With optB86b-vdW, we obtain for AlAs an elastic stiffness constant C33 of 107 GPa, an elastic stiffness constant C44 of 53.2 GPa and an elastic stiffness constant C66 of 53.2 GPa. When it is measured, the C44 is 57.2 GPa (zinc blende, 300 K).
With PBE0, we obtain for pyrope (Mg3Al2Si3O12) an elastic stiffness constant C33 of 296 GPa, an elastic stiffness constant C44 of 89.5 GPa and an elastic stiffness constant C66 of 89.5 GPa. Experimentally, it has a C44 of 90 GPa (pyrope, garnet, single crystal, 298 K).
With BLYP, we obtain for kosmochlor (NaCrSi2O6) an elastic stiffness constant C33 of 268 GPa, an elastic stiffness constant C44 of 67.5 GPa and an elastic stiffness constant C66 of 87.0 GPa.
With AM05, we obtain for B2 TiCo an elastic stiffness constant C33 of 221 GPa, an elastic stiffness constant C44 of 61.6 GPa and an elastic stiffness constant C66 of 61.6 GPa. When it is measured, the C44 is 68 GPa (rectangular parallelepiped resonance).
Calculations on monoclinic LaPO4 in P21/c with r²SCAN+rVV10 yield an elastic stiffness constant C33 of 200 GPa, an elastic stiffness constant C44 of 48.4 GPa and an elastic stiffness constant C66 of 48.3 GPa.
With PBE+U, we obtain for α-NiS an elastic stiffness constant C33 of 160 GPa, an elastic stiffness constant C44 of 30.5 GPa and an elastic stiffness constant C66 of 41.0 GPa.
With revTPSS, we obtain for cubic UO2 in Fm-3m an elastic stiffness constant C33 of 367 GPa, an elastic stiffness constant C44 of 74.0 GPa and an elastic stiffness constant C66 of 74.0 GPa. Experimentally, it has a C44 of 64.1 GPa (fluorite, single crystal).
With DFT (LDA), we obtain for wulfenite (PbMoO4) in I41/a an elastic stiffness constant C33 of 104 GPa, an elastic stiffness constant C44 of 26.9 GPa and an elastic stiffness constant C66 of 47.1 GPa. Experiment gives PbMoO4 (I41/a) a C33 of 92 GPa (ultrasound velocities), a C44 of 26.7 GPa (single crystal) and a C66 of 35.4 GPa (experiment of Gabrielyan 1975).
Calculations on orthorhombic CaPtO3 in Cmcm with revPBE yield an elastic stiffness constant C33 of 278 GPa, an elastic stiffness constant C44 of 54.2 GPa and an elastic stiffness constant C66 of 61.5 GPa.
With HSEsol, we obtain for monoclinic NaLiHSiB3O8 in P21/c an elastic stiffness constant C33 of 131 GPa, an elastic stiffness constant C44 of 35.1 GPa and an elastic stiffness constant C66 of 30.4 GPa.
With optB88-vdW, we obtain for portlandite Ca(OH)2 an elastic stiffness constant C33 of 48.1 GPa, an elastic stiffness constant C44 of 13.6 GPa and an elastic stiffness constant C66 of 36.5 GPa. When it is measured, the C33 is 32.6 GPa (portlandite), the C44 is 12 GPa (portlandite, single crystal, Brillouin spectroscopy) and the C66 is 36.3 GPa (single crystal, Brillouin scattering).
With r²SCAN0, we obtain for Mo2N in I41/amd an elastic stiffness constant C33 of 430 GPa, an elastic stiffness constant C44 of 55.5 GPa and an elastic stiffness constant C66 of 185 GPa.
With AM05, we obtain for Ti3GeC2 MAX phase an elastic stiffness constant C33 of 351 GPa, an elastic stiffness constant C44 of 147 GPa and an elastic stiffness constant C66 of 141 GPa.
Calculations on c-Hf3N4 with PBE+D3 yield an elastic stiffness constant C33 of 438 GPa, an elastic stiffness constant C44 of 132 GPa and an elastic stiffness constant C66 of 132 GPa.
Calculations on rocksalt KI with r²SCANh yield an elastic stiffness constant C33 of 30.2 GPa, an elastic stiffness constant C44 of 4.0 GPa and an elastic stiffness constant C66 of 4.0 GPa. Experiment gives it a C44 of 3.73 GPa (NaCl type, single crystal, 298 K, adiabatic).
With vdW-DF2, we obtain for 1T-TiSe2 an elastic stiffness constant C33 of 30.4 GPa, an elastic stiffness constant C44 of 6.8 GPa and an elastic stiffness constant C66 of 36.0 GPa. As measured, it has a C33 of 39 GPa (trigonal, single crystal, inelastic neutron scattering), a C44 of 14.3 GPa (trigonal, single crystal, inelastic neutron scattering) and a C66 of 39 GPa (trigonal, single crystal, inelastic neutron scattering).
Calculations on hexagonal Mn3Sn in P63/mmc with RPBE yield an elastic stiffness constant C33 of 126 GPa, an elastic stiffness constant C44 of 48.5 GPa and an elastic stiffness constant C66 of 55.0 GPa. Measurements on Mn3Sn (P63/mmc) find a C33 of 165.3 GPa (hexagonal kagome, antiferromagnetic, single crystal, 300 K, resonant ultrasound spectroscopy), a C44 of 52 GPa (hexagonal kagome, antiferromagnetic, single crystal, 300 K, resonant ultrasound spectroscopy) and a C66 of 50.8 GPa (hexagonal kagome, antiferromagnetic, single crystal, 300 K, resonant ultrasound spectroscopy).
With DFT-PBE, we obtain for scheelite-type CaMoO4 an elastic stiffness constant C33 of 110 GPa, an elastic stiffness constant C44 of 30.1 GPa and an elastic stiffness constant C66 of 36.9 GPa. Experimentally, CaMoO4 (I41/a) has a C33 of 127 GPa (powellite, single crystal, 298 K), a C44 of 36.9 GPa (single crystal, 293 K) and a C66 of 45 GPa (tetragonal 4/m, single crystal).
With revTPSS, we obtain for hexagonal Be in P63/mmc an elastic stiffness constant C33 of 388 GPa, an elastic stiffness constant C44 of 169 GPa and an elastic stiffness constant C66 of 145 GPa. Experiment gives it a C33 of 336.4 GPa (hcp, single crystal), a C44 of 162.5 GPa (single crystal, 298 K, adiabatic) and a C66 of 135.3 GPa (hexagonal).
Calculations on rocksalt YbAs with BEEF-vdW yield an elastic stiffness constant C33 of 128 GPa, an elastic stiffness constant C44 of 14.1 GPa and an elastic stiffness constant C66 of 14.1 GPa. Experiment gives it a C44 of 47 GPa (NaCl structure, single crystal, Brillouin scattering).
With PBE0, we obtain for tetragonal BaMn2P2 in I4/mmm an elastic stiffness constant C33 of 88.7 GPa, an elastic stiffness constant C44 of 22.5 GPa and an elastic stiffness constant C66 of 38.9 GPa.
Calculations on MgAl2O4 spinel with rVV10 yield an elastic stiffness constant C33 of 256 GPa, an elastic stiffness constant C44 of 141 GPa and an elastic stiffness constant C66 of 141 GPa. In the lab, it shows a C44 of 156.2 GPa (spinel, single crystal, 298 K, adiabatic, natural crystal disordered by heating, 23% inversion, resonance).
With vdW-DF-cx, we obtain for InAs an elastic stiffness constant C33 of 76.1 GPa, an elastic stiffness constant C44 of 34.2 GPa and an elastic stiffness constant C66 of 34.2 GPa. In experiments on it, the C44 is 39.59 GPa (zincblende, 298 K, n-type, ultrasound).
With HSEsol, we obtain for B1 LaS an elastic stiffness constant C33 of 225 GPa, an elastic stiffness constant C44 of 23.6 GPa and an elastic stiffness constant C66 of 23.6 GPa.
With rVV10, we obtain for NaCl-type KBr an elastic stiffness constant C33 of 44.5 GPa, an elastic stiffness constant C44 of 4.7 GPa and an elastic stiffness constant C66 of 4.7 GPa. Measurements on it find a C44 of 5.07 GPa (cubic, single crystal, 298 K).
With PBE0, we obtain for yttrium gallium garnet (Y3Ga5O12) an elastic stiffness constant C33 of 287 GPa, an elastic stiffness constant C44 of 95.4 GPa and an elastic stiffness constant C66 of 95.4 GPa. Experimentally, it has a C44 of 95.5 GPa (garnet, single crystal, 300 K).
With BEEF-vdW, we obtain for Nb in Im-3m an elastic stiffness constant C33 of 238 GPa, an elastic stiffness constant C44 of 19.3 GPa and an elastic stiffness constant C66 of 19.3 GPa. Experiment gives Nb (Im-3m) a C44 of 28.73 GPa (bcc, single crystal, 300 K, adiabatic).
With DFT-PBE, we obtain for tetragonal WSi2 in I4/mmm an elastic stiffness constant C33 of 532 GPa, an elastic stiffness constant C44 of 199 GPa and an elastic stiffness constant C66 of 200 GPa. In the lab, WSi2 (I4/mmm) shows a C33 of 552.3 GPa, a C44 of 211.6 GPa and a C66 of 217.5 GPa.
With rev-vdW-DF2, we obtain for Al an elastic stiffness constant C33 of 110 GPa, an elastic stiffness constant C44 of 30.0 GPa and an elastic stiffness constant C66 of 30.0 GPa. When Al (Fm-3m) is measured, the C44 is 28 GPa (fcc, single crystal, 298 K).
With rVV10, we obtain for cubic LiI an elastic stiffness constant C33 of 38.3 GPa, an elastic stiffness constant C44 of 15.1 GPa and an elastic stiffness constant C66 of 15.1 GPa. Measurements on it find a C44 of 13.5 GPa (rock salt, single crystal).
Calculations on rhodochrosite (MnCO3) in R-3c with revPBE yield an elastic stiffness constant C33 of 105 GPa, an elastic stiffness constant C44 of 28.8 GPa and an elastic stiffness constant C66 of 46.3 GPa. Experiment gives it a C33 of 133 GPa (Brillouin scattering), a C44 of 44.5 GPa (Brillouin scattering) and a C66 of 66 GPa (Brillouin scattering).
Calculations on cubic SrTiO3 with optB86b-vdW yield an elastic stiffness constant C33 of 340 GPa, an elastic stiffness constant C44 of 115 GPa and an elastic stiffness constant C66 of 115 GPa. In the lab, it shows a C44 of 123.6 GPa (single crystal, 293 K, ultrasonic).